crystal  space group  case  method  remark  result
pyrite-type RuS2  Pa-3  -  r2SCAN, without spin-orbit coupling, averaged at 300 K, over all directions  -  average effective mass of holes 1.82 m0
PrAgGa2  R-3m  -  DFT (r2SCAN)  4f moments left out  magnetic moment per atom 0.00 Bohr magnetons per atom
YAsTe  Pnma  -  r2SCAN+rVV10  -  ΔH_f -1.39 eV per atom
Sc2Mo3Si4  Pnma  -  DFT (r2SCAN)  -  volume 15.5 A^3/atom
La3Pt2  R-3  -  DFT (r2SCAN)  -  volume 27.9 A^3/atom
Fe3CoAl  R-3m  elements: metals  DFT (r2SCAN)  -  lowest antisite pair formation energy -0.05 eV
Ag8MnAs7Se16  P-1  -  r2SCANh  -  maximum atomic magnetic moment μ_max 4.44 μB; saturation magnetization 0.08 T
NbH  Cmme  -  DFT (r2SCAN)  -  magnetic moment per atom 0.00 Bohr magnetons per atom
Y4Sb3Se  Cmmm  -  r2SCAN+rVV10  -  ρ_calc 5.90 g cm⁻³; energy above the convex hull of competing phases 5 meV/atom; cohesive energy of the solid 5.14 eV per atom; DOS(E_F) 0.23 per eV per atom
CePdAs (10-12) surface  P63/mmc  -  r2SCAN+rVV10  -  surface energy γ 1.21 J/m^2
Ca3AlTi2Si3O14F  P-1  -  DFT (r2SCAN)  -  self-trapped hole level depth 2.53 eV; STH binding energy 1.06 eV
MnW17Se36  Amm2  -  r2SCAN+rVV10  the magnetic order is undecided  magnetic moment per atom 0.02 Bohr magnetons per atom
Mg2CoV2O8  Cmce  -  r2SCAN+U  -  shear modulus 67 GPa; Young's modulus 171 GPa
In3AlO6  R-3  -  py-sc-fermi, on r2SCAN's energies with HSE06's band edges  -  Fermi level relative to the VBM at 700 K 1.36 eV; log₁₀(p/cm⁻³) at 700 K 11.7
Mo2IrB2  Pnnm  -  DFT (r2SCAN)  -  calculated bandgap energy 0.00 eV
CdSe2O5  C2/c  -  DFT (r2SCAN)  -  magnetic moment per atom 0.00 Bohr magnetons per atom
Cu3Pd13S7  R3m  -  DFT (r2SCAN)  -  ρ_calc 8.44 g cm⁻³; energy above the convex hull of competing phases 1 meV/atom; cohesive energy of the solid 4.05 eV per atom; DOS(E_F) 0.21 per eV per atom
MgNi4O8  R-3m  -  DFT (r2SCAN)  -  ΔH_f -1.31 eV per atom
YWN2 (103) surface  Pnma  -  DFT (r2SCAN)  -  surface energy γ 1.91 J/m^2
In3GaP4 (101) surface  I-42m  -  DFT (r2SCAN)  -  surface energy γ 0.98 J/m^2
Fe2AlB2 MAB phase  -  -  DFT (r2SCAN)  -  lowest antisite pair formation energy 1.98 eV
ThGa2  P6/mmm  -  r2SCAN+rVV10  -  shear modulus 70 GPa; Young's modulus 172 GPa
ZnSiBi2  I-42d  -  DFT (r2SCAN)  -  magnetic moment per atom 0.00 Bohr magnetons per atom
ilmenite MgSnO3  -  -  a hybrid's calculation of manganese's light (HSE06 ΔSCF on r2SCAN+U's structure, scaled to measurement)  -  Mn²⁺ photoluminescence (PL) energy 1.94 eV